formula & symmetry & system & method & remark & mean atomic volume [Å3/atom] & experiment \\
\hline
ZnCdSSe & P2/m & - & PET-OMat-S (machine-learned potential) & - & 20 & - \\
GeZnSi2O6 & P3m1 & - & MACE-MPA-0 (machine-learned potential) & - & 11 & - \\
CaAgSn2 & P4/nmm & - & vdW-DF-cx & - & 24 & - \\
Sn$_3$Hg$_3$S$_2$Te$_4$ & P4mm & - & LDA & - & 26 & - \\
Ti & Pm-3n & - & EAM (force field) & - & 18 & Ti (P63/mmc): volume 17.66 Å³/atom (diffraction) \\
In$_3$U & Pm-3m & - & MACE-MPA-0 (machine-learned potential) & not the ground state & 25 & volume 24.35 Å³/atom (diffraction) \\
MgYCu2 & P63/mmc & at 20 GPa & r2SCAN & - & 15 & - \\
Ni$_6$CoMn & Pmm2 & - & MACE-MPA-0 (machine-learned potential) & - & 11 & - \\
ZrSc$_4$S & C2/c & at 0.5 GPa & PET-MAD-S 1.6 (machine-learned potential) & - & 23 & - \\
Ruddlesden-Popper Ba2ZrO4 & I4/mmm & +1% uniaxial strain along [001] & PBEsol & - & 17 & unstrained Ba2ZrO4 (I4/mmm): volume 17.16 Å³/atom (diffraction) \\
Zr2Ta2Se7Te & Pm & - & rev-vdW-DF2 & - & 24 & - \\
inverse perovskite InSc$_3$N & - & at 3 GPa & r2SCAN & - & 17 & InSc3N (Pm-3m) at ambient pressure: volume 17.60 Å³/atom (diffraction) \\
NaCdF3 & R3c & - & vdW-DF3-opt2 & - & 14 & - \\
InZnEu & Imm2 & +0.8% biaxial strain in the (001) plane & HSE06 & - & 27 & - \\
Bi$_2$In$_8$AsP$_3$ & Pm & - & PET-MAD-S 1.6 (machine-learned potential) & - & 25 & - \\
AgWSr$_2$O$_6$ & C2/m & - & PBEsol & - & 14 & - \\
PtIrBa$_2$O$_6$ & P-3m1 & - & MACE-MPA-0 (machine-learned potential) & - & 16 & - \\
CeFe3B2 & P6/mmm & - & PBEsol & - & 11 & - \\
CrKTeO$_6$ & P312 & at 5 GPa & HSE06 & - & 13 & - \\
IrRu$_2$O$_6$ & P-3m1 & -0.8% biaxial strain in the (0001) plane & r2SCAN & - & 9 & - \\
AlWSe$_4$ & Cmmm & - & r2SCAN & - & 22 & - \\
CuIrRuNb & Pmmm & - & PET-OMAD-S (machine-learned potential) & - & 14 & - \\
C7H8O2Te & P-1 & -0.75% uniaxial strain along [010] & rVV10 & - & 11 & - \\
C$_5$H$_{12}$Cl$_2$N$_4$OZn & P-1 & at 6 GPa & r2SCAN+D3(BJ) & - & 8 & C5H12Cl2N4OZn (P-1) at ambient pressure: volume 11.14 Å³/atom (100 K, diffraction) \\